ordered GeTe₀.₅Se₀.₅ [R3m] by r2SCAN+rVV10 → energy relative to competing phases 16 meV atom⁻¹
rubidium cadmium trifluoride [I4/mcm] by HSE06, on the structure from r2SCAN, of the electrons alone, at long wavelengths → HSE06 refractive index 1.490, Δn (HSE06) 0.003
InCuNi₄Ge [P4/mmm] by r²SCAN → mass density 8.85 g/cm³, energy relative to competing phases 104 meV atom⁻¹, atomisation energy per atom 4.21 eV atom⁻¹, electronic density of states at the Fermi level N(EF) 0.24 per eV per atom
zinc orthotitanate [Imma] by HSE06 → atomic volume 10.8 Å³ per atom; vs expt.: Zn2TiO4 (P4322): volume 10.81 Å³/atom (diffraction)